compound; symmetry; case; functional; theoretical energy gap [eV]; expt.
monoclinic C8H4N2S2; No. 14; at p = 4.5 GPa; r2SCAN+D4; 2.71; -
orthorhombic Ti6InSn; No. 25; -; HSE06 hybrid DFT; 0.00; -
cubic uranium antimonide; No. 225; -; DFT (PBEsol); 0.00; band gap = 0 eV (NaCl type, metallic, no gap)
trigonal SnZrVS6; No. 156; -; r2SCAN+rVV10; 0.00; -
Al2GeSe; I-42d; at 4 GPa; DD-RSH-CAM; 1.67; -
ilmenite-type MgGeO3; R-3; -; DD-r2SCANH; 7.55; MgGeO3 (Pbca): optical gap = 5.68 eV (polycrystal, 295 K, diffuse reflectance)
tetragonal Hf9Ni11; No. 87; at p = 2 GPa; HSE12s; 0.00; -
monoclinic CdHg4Se2Te3; No. 12; at p = 3 GPa; DFT (PBEsol); 0.00; -